Simulation summary

| Crystal | Space group | System | experiment | Method | Remark | Average volume per atom [Å³ per atom] |
|---|---|---|---|---|---|---|
| AgC4CuN6 | Amm2, no. 38 | - | - | PET-OMat-S (machine-learned potential) | doubtful: it relaxed to a cell whose proportions differ from the given one's by over 8% | 18 |
| Cu4NiPt2Rh | I4/mmm, no. 139 | - | - | r2SCAN+SOC | - | 13 |
| CrPd6W | Pmm2, no. 25 | - | - | r²SCAN | - | 15 |
| tetragonal triuranium silicide | - | - | volume 19.77 Å³/atom (diffraction) | PET-MAD-S 1.6 (machine-learned potential) | - | 19 |
| krypton (Kr) | R-3m, no. 166 | - | - | HSE06+D3 | doubtful: two programs disagree under rVV10 | 56 |
| IrLaO6Sb | P312, no. 149 | under biaxial strain of -4.5% in the (0001) plane | - | MS-B86bl | - | 14 |
| Cd3Hg2S4Se | I-4m2, no. 119 | - | - | HSE06 | - | 26 |
| Hf2ZrTiO8 | P-42m | - | - | PBEsol | - | 11 |